K2PdAs2 (Cmcm)
functional: HSE06
calculated direct band gap: 1.69 eV
mass per unit volume: 3.87 g/cm3
energy relative to competing phases: -94 meV/atom

ScGaO3 (P63cm)
functional: HSE06
calculated direct band gap: 5.11 eV

InSb3Se6 (R3m)
functional: HSE06
calculated direct band gap: 0.54 eV

CdBe3Se4 (R3m)
functional: HSE06
calculated direct band gap: 2.51 eV

MgInF5 (C2/c)
functional: HSE06
calculated direct band gap: 6.93 eV

NbV3O8 (Cm)
functional: HSE06
calculated direct band gap: 2.42 eV
calculated electronic band gap Eg with SOC included: 2.36 eV
mass per unit volume: 4.28 g/cm3
energy relative to competing phases: 22 meV/atom

TiSb12O20 (I23)
functional: HSE06
calculated direct band gap: 3.71 eV

InSiS3 (R-3)
functional: HSE06
calculated direct band gap: 2.87 eV
calculated electronic band gap Eg with SOC included: 2.21 eV

normal spinel CoGa2O4
functional: HSE06
calculated direct band gap: 3.74 eV
calculated electronic band gap Eg with SOC included: 3.57 eV
lab value: optical gap = 3.55 eV (single crystal, melt-grown bulk, ellipsometry)

LiGaTeS (Pna2_1)
functional: HSE06
calculated direct band gap: 3.10 eV

chalcopyrite ZnGeAs2
functional: HSE06
calculated direct band gap: 0.98 eV
mass per unit volume: 5.25 g/cm3
energy relative to competing phases: -55 meV/atom
lab value: band gap = 1.16 eV (chalcopyrite), density = 5.32 g/cm³ (chalcopyrite)

Zr3SiO8 (I-42m)
functional: HSE06
calculated direct band gap: 5.86 eV
calculated electronic band gap Eg with SOC included: 5.65 eV

InGaSe3 (P6_1)
functional: HSE06
calculated direct band gap: 2.33 eV
calculated electronic band gap Eg with SOC included: 2.22 eV

ThO2 (Fm-3m)
functional: HSE06
calculated direct band gap: 6.23 eV
lab value: band gap = 5.4 eV (fluorite (cubic), single crystal, spectroscopic ellipsometry)

BaHgO2 (R-3m)
functional: HSE06
calculated direct band gap: 4.03 eV
mass per unit volume: 6.42 g/cm3
energy relative to competing phases: -226 meV/atom

ordered Cd0.2Zn0.8S (P3m1)
functional: HSE06
calculated direct band gap: 2.57 eV
lab value: Cd0.2Zn0.8S (alloy, F-43m): band gap = 3.25 eV (film, 190 nm, optical absorption)

K3Tl(TeO3)2 (P-3)
functional: HSE06
calculated direct band gap: 4.27 eV
calculated electronic band gap Eg with SOC included: 3.61 eV
mass per unit volume: 4.40 g/cm3
energy relative to competing phases: 24 meV/atom

cubic spinel AgIn5S8 (F-43m)
functional: HSE06
calculated direct band gap: 1.06 eV

LiV2F7 (C2/c)
functional: HSE06
calculated direct band gap: 3.32 eV

Pb3SnO8 (P3_221)
functional: HSE06
calculated direct band gap: 1.77 eV

SrLaMgTaO6 (P2_1)
functional: HSE06
calculated direct band gap: 5.92 eV

HfZr3O8 (I-42m)
functional: r2SCAN
calculated direct band gap: 4.78 eV

Ba3Ti3O6(BO3)2 (P31m)
functional: HSE06
calculated direct band gap: 4.58 eV

alpha-SnO (P4/nmm)
functional: r2SCAN0
calculated direct band gap: 3.65 eV
mass per unit volume: 6.32 g/cm3
lab value: smallest direct gap = 2.5 eV, density = 6.3 g/cm³

Na2UO4 (Pbam)
functional: HSE06
calculated direct band gap: 3.87 eV

Be4WO7 (F-43m)
functional: HSE06
calculated direct band gap: 4.15 eV
calculated electronic band gap Eg with SOC included: 4.01 eV

Ag3SnAs7 (P2_1/m)
functional: HSE06
calculated direct band gap: 0.67 eV

Sm2(CN2)3 (C2/m)
functional: HSE06
remark: 4f levels left out
calculated direct band gap: 3.72 eV

CaAl12O19 (P6_3/mmc)
functional: r2SCAN0
calculated direct band gap: 7.88 eV
mass per unit volume: 3.87 g/cm3
energy relative to competing phases: 5 meV/atom
lab value: density = 3.69 g/cm³ (hibonite)

CdInSbTe (R3m)
functional: HSE06
calculated direct band gap: 0.81 eV

Ba6CeO8 (Fm-3m)
functional: HSE06
calculated direct band gap: 4.20 eV
mass per unit volume: 5.62 g/cm3
energy relative to competing phases: 10 meV/atom

pyrochlore Gd2Hf2O7
functional: HSE06
calculated direct band gap: 5.04 eV
calculated electronic band gap Eg with SOC included: 4.97 eV